First-principles data

| Crystal | Space group | Theory | Remark | Volume [Å³/atom] | observed |
|---|---|---|---|---|---|
| C15 Fe<sub>2</sub>Zr | - | DFT-r2SCAN | - | 14.8 | volume = 14.83 Å³/atom (diffraction) |
| AlIn<sub>5</sub>N<sub>3</sub>As<sub>3</sub> | P3m1 | DFT-r2SCAN | - | 20.5 | - |
| C<sub>11</sub>H<sub>7</sub>N | P2<sub>1</sub> | r2SCAN+D3(BJ)-ATM | - | 10.0 | volume = 10.20 Å³/atom (100 K, diffraction) |
| SnZnPb<sub>2</sub>Te<sub>4</sub> | P4/mmm | SOGGA | - | 29.9 | - |
| Cu2SnSb | P-6m2 | OFR2 | - | 18.7 | - |
| SrAg2GeS3Se | P21 | DFT-r2SCAN | - | 23.4 | - |
| PdSrCl<sub>6</sub> | R-3m | DFT-HSE06 | doubtful: it relaxed to a cell whose proportions differ from the given one's by over 8% | 31.9 | - |
| AgYTe<sub>2</sub> | P-3m1 | PET-OMat-S+D3(BJ) (machine-learned potential) | - | 27.5 | - |